{"formula": "titanium dioxide-II", "sg": "Pbcn", "case": "Pt-on-Ti substitution, 1/8 substitution", "xc": "HSE06", "lattice constant a [Å]": 4.521, "lattice constant b [Å]": 5.496, "lattice constant c [Å]": 4.919, "mean distance from the doped site to its 6 nearest neighbours [Å]": 1.992, "change in volume per atom [%]": 0.773}
{"formula": "sodium silver indium telluride (NaAgIn2Te4)", "sg": "I-4", "case": "neutral Ag antisite on the In site (site 2 of 2), 32-atom supercell", "xc": "r2SCAN", "remark": "doubtful: the moment doesn't fit the electron count, so bands are partly filled on this k-mesh", "net spin moment of the cell [μB]": 1.208, "largest spin moment on one atom [μB]": 0.121}
{"formula": "InAl2P2Sb", "sg": "P3m1", "case": "(11-20) surface, 4.1 Å film", "xc": "HSE06", "theoretical smallest direct gap [eV]": 2.514}
{"formula": "Ba2ZnBiSb", "sg": "Cmc21", "xc": "r2SCAN", "remark": "doubtful: the gap is so narrow that the bands may be inverted", "mean electron effective mass [electron masses]": 0.13}
{"formula": "PdNi4Cu4", "sg": "I4/mmm", "case": "(001) surface, 7.1 Å film", "xc": "r2SCAN+rVV10", "remark": "doubtful", "spin polarisation near the Fermi level [%]": -62.10}
{"formula": "WPt3CuAg", "sg": "I4/mmm", "xc": "OFR2", "remark": "doubtful: it includes the strain energy of another functional's geometry", "energy of mixing from WPt3Cu2 and WPt3Ag2 in the P4/mmm structure [meV/atom]": 31.96}
{"formula": "Cd-Ir-Al-Sn compound Cd2Ir2Al3Sn", "sg": "Cm", "xc": "PET-MAD-S 1.6 (machine-learned potential)", "formation energy [eV per atom]": -0.38}
{"formula": "KLiZnTe2", "sg": "I-4m2", "case": "(100) surface, 8.7 Å film", "xc": "r2SCAN", "ionization potential [eV]": 4.70}
{"formula": "Cd3SnSe4", "sg": "I-42m", "case": "(100) surface, 15.6 Å film", "xc": "r2SCAN+D3(BJ)", "ionization potential [eV]": 5.20}
{"formula": "Sc3GeTe2", "sg": "Fddd", "xc": "LDA", "remark": "doubtful: it includes the strain energy of another functional's geometry", "formation energy [eV per atom]": -1.19}
{"formula": "Al3N2P", "sg": "Cm", "case": "neutral P antisite on the Al site (site 5 of 6), 36-atom supercell", "xc": "r2SCAN", "largest shift of a host atom [Å]": 0.205}
{"formula": "Ca-Mg-Ag compound Ca3Mg2Ag", "sg": "C2/m", "case": "neutral interstitial H atom, 36-atom supercell", "xc": "r2SCAN", "largest shift of a host atom [Å]": 0.190}
{"formula": "Ta2Ru5As", "sg": "Pbam", "case": "Ti substituting for Ta, 1 in 8", "xc": "HSE06", "density of states within about 0.4 eV of the Fermi level [states/eV per atom]": 0.255}
{"formula": "Hf3NbAl2C2", "sg": "P3m1", "case": "neutral C interstitial, 32-atom cell", "xc": "rMS-RPBEl", "density of states within about 0.4 eV of the Fermi level [states/eV per atom]": 0.355}
{"formula": "fergusonite yttrium niobate", "sg": "C2/c", "case": "Gd-on-Nb substitution, 1/4 substitution", "xc": "r2SCAN", "remark": "doubtful: it includes the strain energy of another functional's geometry", "substitution energy [eV]": 3.86}
{"formula": "Zr-Mn-In compound ZrMn3In6", "sg": "Pm", "xc": "PET-OMat-S (machine-learned potential)", "shear modulus (Hill average) [GPa]": 26.64, "Young's modulus (Hill average) [GPa]": 69.31, "highest zone-centre vibration of the computed cell [cm⁻¹]": 182.9, "energy of mixing from Mn2In3 and Zr2In3 in the P4/m structure [meV/atom]": 5.341, "Poisson's ratio (Hill average)": 0.301, "longitudinal speed of sound in a polycrystal [km/s]": 3.489}
{"formula": "cadmium zinc selenide (Cd2ZnSe3)", "sg": "P3m1", "case": "Ga-on-Cd substitution (site 2 of 2), 1/8 substitution", "xc": "r2SCAN", "theoretical widest gap near the Fermi level [eV]": 0.973, "theoretical gap between filled and empty levels [eV]": 0.000, "observed": "undoped Cd2ZnSe3 (alloy, P63mc): band gap 1.99 eV (295 K, photoluminescence)"}
{"formula": "strontium platinum gold nitride (Sr2PtAuN)", "sg": "P4/mmm", "case": "neutral Au vacancy, 30-atom supercell", "xc": "vdW-DF3-opt1", "density of states within about 0.4 eV of the Fermi level [states/eV per atom]": 0.461}
{"formula": "Ti3Nb2Al2C3", "sg": "R3m", "case": "neutral C vacancy (site 3 of 3), 40-atom cell", "xc": "r2SCAN", "mean outward shift of the defect site's first shell of neighbours [Å]": 0.046, "largest shift of a host atom [Å]": 0.065}
{"formula": "barium iridium copper oxide (Ba2IrCuO6)", "sg": "I4/m", "case": "K-on-Ba substitution, 1/6 substitution", "xc": "r2SCAN+D3(BJ)", "remark": "not the ground state", "density of states within about 0.4 eV of the Fermi level [states/eV per atom]": 0.372, "spin polarisation near the Fermi level [%]": 58.85, "net spin moment of the cell [μB]": 10.81, "largest spin moment on one atom [μB]": 1.202}
{"formula": "BaAu2SnS4", "sg": "C2221", "xc": "HSE06", "theoretical widest gap near the Fermi level [eV]": 1.803, "theoretical gap between filled and empty levels [eV]": 1.803}
{"formula": "CuBS2", "sg": "I-42d", "case": "Ni substituting for B, 1 in 10", "xc": "PBEsol+SOC", "remark": "doubtful: the moment doesn't fit the electron count, so bands are partly filled on this k-mesh", "net spin moment of the cell [μB]": 2.546, "largest spin moment on one atom [μB]": 1.004, "largest orbital moment on one atom, in size [μB]": 0.064}
{"formula": "Fr-Zn-Bi compound FrZnBi", "sg": "P-6m2", "case": "(11-20) surface, 9.4-Å-thick slab", "xc": "PBEsol", "ionization potential [eV]": 3.47}
{"formula": "hafnium titanium tungsten carbide (Hf3Ti2W3C4)", "sg": "P3m1", "case": "neutral Ti antisite on the W site (site 1 of 3), 48-atom supercell", "xc": "PBEsol", "density of states within about 0.4 eV of the Fermi level [states/eV per atom]": 0.724}